First-principles data

BaTiS3 (Cc)
functional: r²SCANh
calculated lowest direct bandgap: 1.23 eV
calculated band gap in the presence of spin-orbit coupling: 1.23 eV
ΔE vs. competing phases: -14 meV per atom
experiment: BaTiS3 (hexagonal room-temperature phase, P63cm): band gap = 0.3 eV (300 K, scanning tunnelling spectroscopy); BaTiS3 (hexagonal, P63cm): band gap = 0.3 eV (approximate value)

IrLiS2 (P-3m1)
functional: r²SCANh
calculated lowest direct bandgap: 2.23 eV
theoretical density: 6.92 g/cm³
ΔE vs. competing phases: -14 meV per atom

K6OSe2 (Cmce)
functional: HSE06
calculated lowest direct bandgap: 2.26 eV

MoNaKO4 (P3m1)
functional: HSE06
calculated lowest direct bandgap: 6.23 eV
calculated band gap in the presence of spin-orbit coupling: 6.17 eV
theoretical density: 3.11 g/cm³
ΔE vs. competing phases: 28 meV per atom

ScAs3Se6 (C2/m)
functional: r²SCAN+rVV10
calculated lowest direct bandgap: 1.15 eV

ordered BaTe0.2S0.8 (P63/mmc)
functional: HSE06
calculated lowest direct bandgap: 2.48 eV

WRh2O6 (P42/mnm)
functional: HSE06
calculated lowest direct bandgap: 1.34 eV
calculated band gap in the presence of spin-orbit coupling: 1.21 eV

Cu3NaTe2 (R3m)
functional: HSE06
calculated lowest direct bandgap: 1.06 eV
calculated band gap in the presence of spin-orbit coupling: 0.84 eV

Rb3LiB4F16 (Pm)
functional: HSE06
calculated lowest direct bandgap: 9.74 eV

Al2CO (Pna21)
functional: HSE06
calculated lowest direct bandgap: 4.42 eV

Bi2AlNaCs2 (Ibam)
functional: HSE06
calculated lowest direct bandgap: 1.14 eV
calculated band gap in the presence of spin-orbit coupling: 0.50 eV

HfGeTe3 (Pnma)
functional: HSE06
calculated lowest direct bandgap: 0.56 eV
calculated band gap in the presence of spin-orbit coupling: 0.36 eV